Calculated properties

| Compound | Symmetry | Case | Method | Remark | Result | measured |
|---|---|---|---|---|---|---|
| Sr2OS | R-3m, rhombohedral | - | HSE06 | - | calculated band gap Eg 3.48 eV | - |
| NbRuCo2 | P4/mmm, tetragonal | in the VRuCo2 lattice | BEEF-vdW | - | lowest Γ-point phonon frequency excluding acoustic modes (imaginary reported as negative) 178.0 cm-1 | - |
| Cu2CrBr6 | R-3, rhombohedral | - | LDA | - | N(E) within ~0.2 eV of EF 0.906 states/eV per atom; spin polarization ratio near the Fermi energy 69.37 %; largest atomic spin magnetic moment 2.743 μB | - |
| Zr2TiRh3 | P4/mmm, tetragonal | - | HSE06 | doubtful: it includes the strain energy of another functional's geometry | formation enthalpy -0.91 eV/atom | - |
| In4AlP2Sb3 | R3m | - | HISS | - | calculated smallest valence-to-conduction band gap at the same k-point 0.393 eV; orientationally averaged effective hole mass (harmonic average) 0.149 m₀ | - |
| AgCd2AlTe4 | I-42m, tetragonal | external pressure of 1.5 GPa | HSE06 | - | lowest Γ-point phonon frequency excluding acoustic modes (imaginary reported as negative) 32.11 cm-1 | - |
| ZrPd2Au | I4/mmm, tetragonal | - | HISS+SOC | - | N(E) within ~0.2 eV of EF 0.271 states/eV per atom; ⟨vF⟩ 7.043 10⁵ m/s | - |
| MgZnO2 | Cmmm, orthorhombic | external pressure of 1.5 GPa | DSH | - | calculated band gap Eg 5.31 eV | MgZnO2 (alloy, P63mc): band gap 4.5 eV (film) |